Relaxed structures from a DFT study of Y on Ge's site in GeSe2 (I-42d)

They can include metastable forms and reference structures, such as a clean host or a free molecule. Learned potentials proposed many of the starting structures, and made any amorphous part.

A periodic cell (Ge15Se32Y, charge -1), relaxed in r2SCAN+rVV10 with forces of up to 0.22 eV/Å left:
48
Lattice="-11.5864 0 0 0 -11.5864 0 -5.7932 -5.7932 9.6418" pbc="T T T"
Ge -5.788 -11.567 0.032
Y -11.552 -11.575 0.218
Se -4.345 -4.319 1.105
Se -7.221 -7.243 1.175
Se -1.379 -7.237 1.249
Se -10.24 -4.392 1.207
Se -1.761 -1.784 1.228
Se -7.214 -1.455 1.222
Se -4.375 -10.146 1.294
Se -9.817 -9.755 1.29
Ge -5.787 -8.638 2.448
Ge -11.812 -3.044 2.398
Ge -5.791 -2.946 2.388
Ge -11.386 -8.549 2.461
Se -10.307 -13.093 3.444
Se -12.87 -10.094 3.531
Se -7.322 -4.363 3.512
Se -4.245 -7.224 3.559
Se -4.425 -13.155 3.738
Se -7.173 -10.017 3.778
Se -10.117 -7.083 3.83
Se -13.091 -4.506 3.76
Ge -14.397 -8.713 4.737
Ge -8.753 -2.86 4.673
Ge -8.655 -8.567 4.943
Ge -2.944 -3.019 4.895
Se -7.308 -12.955 5.812
Se -4.285 -10.186 5.871
Se -12.953 -7.276 5.941
Se -10.175 -4.249 5.939
Se -13.059 -13.099 6.006
Se -10.138 -10.073 6.046
Se -7.234 -7.134 6.181
Se -4.343 -4.458 6.159
Ge -14.48 -11.604 7.167
Ge -8.731 -11.622 7.154
Ge -14.428 -5.954 7.255
Ge -8.694 -5.578 7.258
Se -15.961 -13.041 8.326
Se -13.019 -15.989 8.403
Se -10.148 -13.063 8.403
Se -13.075 -10.168 8.425
Se -7.259 -10.215 8.352
Se -10.125 -7.12 8.391
Se -7.398 -15.684 8.453
Se -15.702 -7.453 8.452
Ge -11.582 -11.598 9.592
Ge -5.807 -11.627 9.578
